DFT results

Compound	Symmetry	System	Theory	Remark	Volume [Å³/atom]	experiment
cubic GaN	-	-	RPBE+D3	-	12.1	GaN (P63mc): volume 11.52 Å³/atom (diffraction)
2H delafossite CuGaO2	-	+1% (0001) biaxial strain	PET-MAD-S 1.6 (machine-learned potential)	-	11.1	unstrained CuGaO2 (R-3m): volume 11.32 Å³/atom (diffraction)
Cd3STe2	Cm	+1.2% biaxial strain in the (001) plane	DFT-r2SCAN	-	32.1	-
ordered Hf0.5Ti0.5O2	P2_1, monoclinic	ε_[100] = -0.5%, uniaxial	DFT-PBE	-	10.8	-
RbHSO4	P2_1/c, monoclinic	-	MACE-MPA-0 (machine-learned potential)	-	16.3	-
SnCl4	P2/c	-	SevenNet-l3i5+D3(BJ) (machine-learned potential)	-	27.3	-
CaO	-	-	DFT-r2SCAN	-	13.8	volume 13.94 Å³/atom (298 K, diffraction)
Ce3Tl	Pm-3m, cubic	+1% (001) biaxial strain	DFT-PBEsol	-	26.3	-
Sb2Te3	R-3m	at 6 GPa	CHGNet 0.3.0+D3(BJ) (machine-learned potential)	doubtful: it relaxed to a cell whose proportions differ from the given one's by over 8%	28.4	Sb2Te3 (R-3m) at ambient pressure: volume 31.97 Å³/atom (302 K, diffraction)
YPd2B2C	I4/mmm, tetragonal	-	AM05	-	12.4	-
ZnSn7O8	I4mm, tetragonal	-	PBE+D3(BJ)	-	17.2	-
La2TaAsO8	Cm, monoclinic	-	DFT-PBE	-	13.2	-